DFT results

Hg₂ZnTe₃ [Imm2, No. 44], +0.75% biaxial strain parallel to (010)
functional: PET-OMAD-S+D3(BJ) (machine-learned potential)
V/N: 31.3 Å³/atom

HfZrBr4Cl4 [P2]
functional: SevenNet-l3i5+D3(BJ) (machine-learned potential)
V/N: 29.9 Å³/atom

SiGe [Pmna, No. 53], -3% biaxial strain parallel to (001)
functional: PET-MAD-S 1.6 (machine-learned potential)
V/N: 20.7 Å³/atom

CdI2-type anhydrous magnesium chloride
functional: rVV10
V/N: 22.3 Å³/atom
experiment: volume 22.68 Å³/atom (diffraction)

Li₂FeO₂ [P3̄m1, No. 164]
functional: MACE-MPA-0 (machine-learned potential)
V/N: 9.3 Å³/atom

Cd₃SSeTe [Cm, No. 8], Cm ordered phase, 57% dissimilar pairs
functional: DFT (PBE)
V/N: 30.5 Å³/atom

alpha-cristobalite silicon(IV) oxide
functional: Vashishta (force field)
V/N: 13.5 Å³/atom
experiment: volume 14.11 Å³/atom (10 K, diffraction)

Sr₂RuSnO₆ [P4/mmm, No. 123]
functional: PET-OMat-S (machine-learned potential)
remark: not the ground state
V/N: 13.2 Å³/atom

cadmium metastannate (CdSnO₃) [R32, No. 155]
functional: DFT (PBEsol)
V/N: 13.0 Å³/atom

NbWS₄ [Cm, No. 8], +2.4% biaxial strain parallel to (100)
functional: GFN1-xTB (tight binding)
V/N: 17.0 Å³/atom

PtCuAl₃ [P3m1, No. 156], +2% biaxial strain parallel to (0001)
functional: AM05
V/N: 15.8 Å³/atom

lanthanum aluminium oxide (LaAlO₃) [Imma, No. 74]
functional: DFT (PBEsol)
V/N: 10.8 Å³/atom
experiment: LaAlO3 (Pm-3m): volume 11.08 Å³/atom (diffraction)